Computed values

With PBE, we obtain for the (11-20) surface of Sn2SiGe3 (P3m1) (8.5 Å film, hydrogen-capped) a theoretical band gap of 0.8 eV.
Calculations on MoW3S5Te3 (Pm, monoclinic) with GLLB-SC yield a theoretical band gap of 1.2 eV.
With HSE06, we obtain for V2ScCs3O8 (P-3m1, trigonal) a theoretical band gap of 4.5 eV.
Calculations on an ultrathin sheet of GaSe with r2SCAN+D4 yield a theoretical band gap of 2.6 eV.
Calculations on a sheet of Sb2Te3 (R-3m) (1 layer) with r2SCAN yield a theoretical band gap of 1.0 eV. Measurements on bulk Sb2Te3 (tetradymite, R-3m) find a band gap of 0.3 eV (298 K).
Calculations on the (110) surface of rock-salt SnSe (Fm-3m) (6.3 Å film) with rev-vdW-DF2 yield a theoretical band gap of 0.0 eV. Experimentally, bulk SnSe (orthorhombic GeS type, Pnma) has a band gap of 0.9 eV.
With PBE, we obtain for the ZrHfN2 (010) surface (C2/m, monoclinic) (7.9-Å-thick slab) a theoretical band gap of 0.0 eV.
Calculations on Ni4SiGe3 (Pm, monoclinic) with PBE yield a theoretical band gap of 0.0 eV.